- orthorhombic SrPbO3 (Pnma), on the r2SCAN structure: r²SCAN0 theoretical least direct gap 2.18 eV [measured: band gap 1.76 eV (optical)]
- potassium trihydrogen selenite (KH$_3$Se$_2$O$_6$) (Pbcn, No. 60): r²SCAN formation energy -1.10 eV/atom [measured: formation enthalpy -1329.1 kJ/mol (polycrystal, 298.15 K, solution calorimetry)]
- aurous iodide (AuI) (P4$_2$/ncm, No. 138): vdW-DF3-opt2 volume 31.7 Å³/atom [measured: volume 32.48 Å³/atom (diffraction)]
- AuIn$_2$ (Fm-3m, No. 225): r²SCANh bulk modulus 70 GPa
- RuO2 (P42/mnm): r²SCAN+rVV10 (remark: without LO-TO splitting) highest zone-center phonon 720 cm-1 [measured: highest zone-centre phonon 716 cm⁻¹ (rutile, single crystal, B2g, highest of Raman-active modes only, Raman scattering)]
- germanium (Ge): HSE06+D3 (remark: without LO-TO splitting) highest zone-center phonon 313 cm-1 [measured: highest zone-centre phonon 300.7 cm⁻¹ (diamond, single crystal, 298 K, Raman scattering)]
- HgCdSBr (Cmmm, No. 65): r²SCANh formation energy -0.37 eV/atom
- CaC2-type potassium hyperoxide: B3LYP spin moment of O 0.31 μB
- tetragonal rutile tin(IV) oxide: revPBE+D3 elastic constant C33 383 GPa, elastic constant C44 87.4 GPa, elastic constant C66 190 GPa [measured: C33 449.6 GPa (single crystal), C44 103.1 GPa (single crystal, 300 K), C66 207.4 GPa (cassiterite (rutile structure), 298 K)]
- spinel Yb$_2$CdS$_4$: r²SCAN+D4 lattice constant a 11.082 Å [measured: a = 11.055 Å (experimental value from ICSD)]
- marcasite-type iron diselenide (Pnnm, No. 58): revTPSS theoretical band gap 0.55 eV [measured: band gap 0.9 eV]
- hcp elemental magnesium: AM05 volume 22.6 Å³/atom [measured: volume 23.79 Å³/atom (diffraction)]
- LiSrBO$_3$ (P2$_1$/c, No. 14): vdW-DF-cx lattice constant a 6.437 Å, lattice constant b 6.725 Å, lattice constant c 7.672 Å, cell angle β 122.47 degrees [measured: a = 6.476, b = 6.684 Å (diffraction, on the paper's own axes)]
- potassium mercuricyanide (K$_2$Hg(CN)$_4$) (Fd-3m, No. 227): PBE+D3 volume 24.0 Å³/atom [measured: volume 23.61 Å³/atom (diffraction)]
- MgNb2O6 (Pbcn): PBE0 lattice constant a 14.198 Å, lattice constant b 5.708 Å, lattice constant c 5.018 Å [measured: a = 14.188, b = 5.7, c = 5.033 Å (diffraction, on the paper's own axes)]
- triclinic thallium antimony disulfide: HSE formation energy -0.36 eV/atom